- YAuAl2 (space group Cmcm): r²SCAN density of states within about 0.2 eV of the Fermi level 0.293 states/eV per atom
- KAuF$_{4}$ (space group I4/mcm): HSE lowest optical phonon at the zone centre (negative if imaginary) 47.03 cm⁻¹
- ZrMnZn$_{4}$ (space group F$\bar{4}$3m): HSE computed band gap 0.0 eV
- Sn$_{2}$Mo$_{2}$CGe$_{3}$ (space group Pmm2): HSE (remark: doubtful: it relaxed to a cell whose proportions differ from the given one's by over 8%) computed band gap 0.0 eV
- In$_{2}$Al$_{5}$As$_{5}$Bi$_{2}$ (space group R3m): PBEsol+D3 (remark: doubtful: it includes the strain energy of another functional's geometry) formation energy -0.2 eV per atom
- Sn3Pb3Si2 (space group P3m1), -0.5% biaxial strain in the (0001) plane: r²SCAN computed band gap 0.0 eV
- CaTeO$_{4}$ (space group P2/c): r²SCAN electron effective mass 0.53 electron masses
- LiCuGa$_{2}$Se$_{4}$ (space group I$\bar{4}$), ε = +1.5% along [110], all other strain components zero: r²SCAN computed band gap 1.3 eV
- BeGa2SiN4 (space group I-42m): DFT-LDA hole mass (harmonic mean over directions) 0.550 m_e
- AuNi$_{7}$ (space group Fm$\bar{3}$m): HSE (remark: doubtful) longitudinal speed of sound in a polycrystal 5.503 km/s, transverse speed of sound in a polycrystal 3.341 km/s, elastic Debye temperature 476.2 K
- SrZnCl$_{4}$ (space group I4$_{1}$/a): SOGGA volume 24 Å³ per atom
- La$_{4}$Ru$_{4}$Si$_{3}$Ge (space group I4mm), at 1.5 gigapascals: HSE computed band gap 0.0 eV
- K$_{3}$Cu$_{3}$P$_{2}$ (space group R$\bar{3}$m), at 1 gigapascals: HSE lattice constant a 5.682 Å, lattice constant c 19.83 Å, density 3.324 g/cm³, mean distance to the nearest neighbour 2.662 Å, shortest distance from K to its first shell of neighbours 3.235 Å, longest distance from K to its first shell of neighbours 3.727 Å; vs measured: K3Cu3P2 (R-3m) at ambient pressure: a = 5.72, c = 19.93 Å (diffraction)
- ordered AlAs$_{0.2}$Sb$_{0.8}$ (space group R3m), ε = +3% along [1$\bar{1}$00], all other strain components zero: DD-r2SCANH+SOC computed band gap 0.9 eV
- WMo2Pt (space group P42/mmc): MACE-MPA-0 (machine-learned potential) formation energy -0.1 eV per atom
- W2MoPt (space group Pmmm): OFR2 volume 16 Å³ per atom
- Ag$_{2}$GaAlSe$_{4}$ (space group I$\bar{4}$2m): r²SCAN computed band gap 0.8 eV
- Cr$_{2}$In (space group I4/mmm): GGA-PBEsol (remark: without LO-TO splitting) highest zone-center phonon 345 cm⁻¹
- δ-YH$_{2}$: r²SCAN volume 12 Å³ per atom; vs measured: volume 12.02 Å³/atom (diffraction)
- ordered Sn$_{0.25}$Si$_{0.25}$Ge$_{0.5}$ (space group R3m), at 0.5 gigapascals: GGA-PBEsol volume 25 Å³ per atom
- SnPb$_{2}$SiO$_{8}$ (space group C2/m): PET-OMat-S (machine-learned potential) bulk modulus 150 GPa
- CsBi2F7 (space group Cmmm): GGA-PBEsol computed smallest direct gap 3.643 eV
- NBrCl (space group P$\bar{1}$), +1.6% biaxial strain parallel to (100): r2SCAN+D3(BJ) (remark: without LO-TO splitting) highest zone-center phonon 2406 cm⁻¹
- CsInC$_{2}$S$_{6}$ (space group R$\bar{3}$): DFT-LDA electron effective mass 0.66 electron masses
- InGa4N5 (space group R3m): GFN1-xTB (tight binding) volume 14 Å³ per atom
- gamma-Si3N4 (space group Fd-3m), +2% biaxial strain in the (111) plane: HSE computed smallest direct gap 4.267 eV, energy relative to the unstrained cell 17.21 meV/atom, mean in-plane stress, positive in tension 16.19 GPa; vs measured: unstrained Si3N4 (c (cubic), Fd-3m): band gap 4.8 eV
- ZnSnF$_{6}$ (space group R$\bar{3}$), -1.5% biaxial strain parallel to (0001): GGA-PBEsol static dielectric constant 6
- Bi$_{2}$Te$_{2}$SeS (space group P$\bar{1}$), cell parameters taken from Sb$_{2}$Te$_{2}$SeS: r²SCAN (remark: without LO-TO splitting) highest zone-center phonon 307 cm⁻¹
- W$_{4}$Nb$_{3}$ (space group R$\bar{3}$m), cell parameters taken from Ta$_{4}$Nb$_{3}$: r²SCAN resistivity from phonons at 300 K (in the basal plane) 7.423 μΩ cm, resistivity from phonons at 300 K (along c) 8.078 μΩ cm, electron-phonon coupling constant λ 0.245, electrons' mean free path at 300 K 14.74 nm
- MgIn$_{2}$GeN$_{4}$ (space group I$\bar{4}$2m): MGGAC computed smallest direct gap 1.484 eV
- TiV (space group Imma): PET-OMat-S (machine-learned potential) lowest optical phonon at the zone centre (negative if imaginary) 97.52 cm⁻¹
- NbSi$_{2}$ (space group Cmcm): r2SCAN+SOC density of states within about 0.2 eV of the Fermi level 0.379 states/eV per atom